Calculated properties

PBEsol gives NbCuO3 [R-3c] a theoretical density of 6.224 g/cm³, a mean distance to the closest neighbouring atom of 1.964 Å, a cell parameter a of 5.148 Å, a unit-cell parameter c of 14.26 Å and a ⟨d⟩ from the Cu site to its 3 NNs of 1.955 Å.
PBE gives elemental tin [Pm-3m] a theoretical density of 6.699 g/cm³, a mean distance to the closest neighbouring atom of 3.087 Å, a cell parameter a of 3.087 Å and a ⟨d⟩ from the Sn site to its 3 NNs of 3.087 Å. Experiment gives Sn (white tin (β, body-centred tetragonal), I41/amd) a density of 7.3 g/cm³.
PBEsol gives ordered Al1.5Ga0.5O3 [R3] a theoretical density of 4.631 g/cm³, a mean distance to the closest neighbouring atom of 1.873 Å, a cell parameter a of 4.832 Å, a unit-cell parameter c of 13.12 Å and a ⟨d⟩ from the Ga site to its 3 NNs of 1.910 Å.
PBEsol gives VHfS4 [P-4m2] a theoretical density of 5.521 g/cm³, a mean distance to the closest neighbouring atom of 2.459 Å, a cell parameter a of 4.197 Å, a unit-cell parameter c of 6.108 Å and a ⟨d⟩ from the V site to its 4 NNs of 2.417 Å.
PBEsol gives NiV2Si6 [Immm] a theoretical density of 4.338 g/cm³, a mean distance to the closest neighbouring atom of 2.382 Å, a cell parameter a of 3.443 Å, a unit-cell parameter b of 6.878 Å, a unit-cell parameter c of 10.64 Å and a ⟨d⟩ from the V site to its 8 NNs of 2.514 Å.
PBE predicts that β-NaFeO2-type zinc germanium dinitride has a theoretical density of 5.853 g/cm³, a mean distance to the closest neighbouring atom of 1.924 Å, a cell parameter a of 5.518 Å, a unit-cell parameter b of 6.500 Å, a unit-cell parameter c of 5.254 Å and a ⟨d⟩ from the Ge site to its 4 NNs of 1.890 Å. Measurements on it find a = 6.45, b = 5.462, c = 5.193 Å (ordered orthorhombic, wurtzite-derived, powder X-ray diffraction, on the paper's own axes).
PBEsol predicts that Ni2Nb8SiSb [P422] has a theoretical density of 8.509 g/cm³, a mean distance to the closest neighbouring atom of 2.553 Å, a cell parameter a of 6.235 Å, a unit-cell parameter c of 5.073 Å and a ⟨d⟩ from the Sb site to its 10 NNs of 2.737 Å.
r²SCAN gives SbNbO4 [P21/c] (input structure in space group P-1) a theoretical density of 5.504 g/cm³, a mean distance to the closest neighbouring atom of 1.915 Å, a cell parameter a of 7.618 Å, a unit-cell parameter b of 5.383 Å, a unit-cell parameter c of 8.361 Å and a cell angle beta (conventional cell) of 101.2 °. Experiment gives SbNbO4 (stibiocolumbite, Pna21) a density of 5.68 g/cm³ (calculated from unit cell, X-ray).
LDA predicts that In2Au2SSe3 [C2] has a theoretical density of 7.650 g/cm³, a mean distance to the closest neighbouring atom of 2.453 Å, a cell parameter a of 12.07 Å, a unit-cell parameter b of 6.029 Å, a unit-cell parameter c of 5.977 Å and a cell angle beta (conventional cell) of 117.0 °.
PBE predicts that cubic NbSrO3 ((001)-plane biaxial strain: -1.5%) has a theoretical density of 5.806 g/cm³, a mean distance to the closest neighbouring atom of 2.173 Å, a shortest Sr–neighbor distance in the first coordination shell of 2.825 Å, a first-shell Sr bond distance (max.) of 2.860 Å and an εzz (z normal to the (001) plane) of 0.974 %.
PBE predicts that ScYSi2O7 [C2] has a theoretical density of 3.662 g/cm³, a mean distance to the closest neighbouring atom of 1.739 Å, a cell parameter a of 6.748 Å, a unit-cell parameter b of 8.768 Å, a unit-cell parameter c of 4.731 Å and a cell angle beta (conventional cell) of 101.9 °.
PBEsol predicts that MnAgK2F6 [Fm-3m] has a theoretical density of 3.854 g/cm³, a mean distance to the closest neighbouring atom of 2.189 Å, a cell parameter a of 8.489 Å and a ⟨d⟩ from the K site to its 12 NNs of 3.007 Å.